First-principles data

orthorhombic Al3GaLuTi2 in Fmm2, orthorhombic; HSE06; formation energy -0.49 eV/atom
trigonal Al3As4In3Sb2 in P3m1, trigonal; SG4; lowest optical phonon at the zone centre (negative if imaginary) 27.05 cm⁻¹
orthorhombic N2SeSr4 in Cmcm, orthorhombic; GW (G0W0 from r2SCAN); theoretical band gap 0.86 eV
monoclinic AsClSe in C2/m, monoclinic; LDA; volume 23.2 Å³/atom
monoclinic Hg2S3TeZn2 in Cm, monoclinic; SevenNet-0 (machine-learned potential); volume 25.6 Å³/atom
tetragonal Al2Co3W in P4/mmm, tetragonal; PET-OMat-S (machine-learned potential); elastic constant C44 159.2 GPa; Poisson's ratio (Hill average) 0.252; longitudinal speed of sound in a polycrystal 6.194 km/s; transverse speed of sound in a polycrystal 3.567 km/s; elastic Debye temperature 513.9 K
SrHgSn in P63mc, +2% uniaxial strain along [0001], other dimensions held; BEEF-vdW; theoretical band gap 0.00 eV
cubic H6PdRb2 in Fm-3m, cubic, at p = 3 GPa; PBEsol; volume 14.5 Å³/atom
orthorhombic C4Si3Ti in Pmm2, orthorhombic, +0.5% equibiaxial strain in (001); r2SCAN+D3(BJ)-ATM; lowest optical phonon at the zone centre (negative if imaginary) 206.6 cm⁻¹; mean electronic relative permittivity 9.170; long-wavelength refractive index (mean over directions) 3.028
monoclinic BrI2Sc in P21/m, monoclinic; PBEsol; volume 37.6 Å³/atom
tetragonal Ga4Ni2Y in I4/mmm, tetragonal; r²SCAN; theoretical band gap 0.00 eV
trigonal Hg6S5Se in P31m, trigonal; HSE06; theoretical band gap 0.37 eV
orthorhombic Pt2Ta in Immm, orthorhombic; r²SCAN; formation energy -0.80 eV/atom
monoclinic Ge3Sn2 in C2/m, monoclinic; PBEsol; formation energy 0.04 eV/atom
hexagonal B2BaRh3 in P6/mmm, hexagonal; SevenNet-0 (machine-learned potential); formation energy -0.44 eV/atom
triclinic BrCl3CsOV in P1, triclinic, +1% equibiaxial strain in (100); r²SCAN (remark: doubtful); static dielectric constant 6.2
CoNi2Ga in P4/mmm, -3% uniaxial strain along [001]; PBEsol; density of states within about 0.2 eV of the Fermi level 1.128 states/eV per atom; mean Fermi velocity 1.994 10⁵ m/s; spin polarisation near the Fermi level -72.60 %; largest spin moment on one atom 1.281 μB; energy relative to the unstrained cell 4.534 meV/atom; uniaxial stress, positive in tension -4.079 GPa
tetragonal As2CuGa3Te2 in P-4m2, tetragonal, +1% equibiaxial strain in (110); PET-OMat-S+D3(BJ) (machine-learned potential); volume 25.1 Å³/atom
hexagonal CeCuGe in P63/mmc, hexagonal, +0.8% equibiaxial strain in (0001); PBEsol; density of states within about 0.2 eV of the Fermi level 2.498 states/eV per atom; spin polarisation near the Fermi level 74.22 %; largest spin moment on one atom 0.684 μB; energy relative to the unstrained cell 0.721 meV/atom; mean in-plane stress, positive in tension 0.854 GPa; vs lab value: unstrained CeCuGe (P63/mmc): ordered moment = 1.11 μB (for Ce, 1.5 K, neutron powder diffraction)
tetragonal Ag2In2SbSn in P-4m2, tetragonal; PBEsol; lowest optical phonon at the zone centre (negative if imaginary) 39.55 cm⁻¹
hexagonal N2TaY in P63/mmc, hexagonal; r²SCAN (remark: without LO-TO splitting); highest zone-center phonon frequency 672 cm-1
hexagonal NiSiTa in P-62m, hexagonal, keeping the ZrNiSi lattice; HSE12s+SOC; theoretical band gap 0.00 eV
SrIn2H2 in P-3m1; LDA; elastic constant C33 51.55 GPa; elastic constant C44 33.37 GPa; Poisson's ratio (Hill average) 0.210; longitudinal speed of sound in a polycrystal 3.854 km/s; transverse speed of sound in a polycrystal 2.334 km/s; elastic Debye temperature 293.6 K
monoclinic Ge3SSe2Y6 in C2/m, monoclinic, +1.5% equibiaxial strain in (001); HSE06; volume 25.0 Å³/atom
trigonal Al6AsN5 in P31m, trigonal; r²SCAN; lowest optical phonon at the zone centre (negative if imaginary) 182.0 cm⁻¹; mean lattice thermal conductivity at 300 K 51.18 W/(m K); lattice thermal conductivity across the c axis at 300 K 49.34 W/(m K); lattice thermal conductivity along the c axis at 300 K 54.86 W/(m K); mean lattice thermal conductivity at 300 K with a single isotope of each element 51.20 W/(m K)
Ta4Mo3 in P6/mmm; HSE06; formation energy -0.04 eV/atom
tetragonal Ag4Se3 in I41/amd, tetragonal; HSE06 (remark: without LO-TO splitting); highest zone-center phonon frequency 242 cm-1
Mo2RhPt in P4/mmm; HSE06 (remark: doubtful: it includes the strain energy of another functional's geometry); formation energy -0.29 eV/atom
trigonal CGaNSi in P3m1, trigonal; PET-OMAD-S (machine-learned potential); shear modulus (Hill average) 134.7 GPa; Young's modulus (Hill average) 329.6 GPa; elastic constant C11 396.0 GPa; elastic constant C12 119.4 GPa; elastic constant C13 75.23 GPa; elastic constant C33 458.2 GPa
monoclinic InN6Y5 in P2/m, monoclinic, biaxially strained by +2.4% in the (010) plane, cell otherwise fixed; evGW0@r2SCAN; theoretical band gap 1.26 eV
K2MgGeS4 in I-42m; MACE-MPA-0 (machine-learned potential); formation energy -1.04 eV/atom
monoclinic AlLaTe2 in Pm, monoclinic, uniaxial strain ε = -3.6% along [001]; PET-OMat-S (machine-learned potential); volume 29.1 Å³/atom